Computed values

WMoN2 (#146), (11-20) plane strained biaxially by +1.2%; MACE-MPA-0 (machine-learned potential); average volume per atom 10.1 A^3/atom
Ga3AlN4 (#215); vdW-DF; average volume per atom 11.9 A^3/atom
AgSe (#15); LDA; average volume per atom 20.1 A^3/atom
PbSi3C2Ge2 (#156); LDA; average volume per atom 15.9 A^3/atom
FePtPdNi (#47); PBE; average volume per atom 13.7 A^3/atom
AuBi2 (P6/mmm); PBE; average volume per atom 27.9 A^3/atom
MoN (#194), +1.6% axial strain in the [0001] direction; MACE-MPA-0 (machine-learned potential); average volume per atom 10.0 A^3/atom; vs measured: unstrained MoN (P63mc): volume = 10.01 Å³/atom (diffraction)
MnCo3 (#123), (001) plane strained biaxially by -2%; MEAM (force field); average volume per atom 11.2 A^3/atom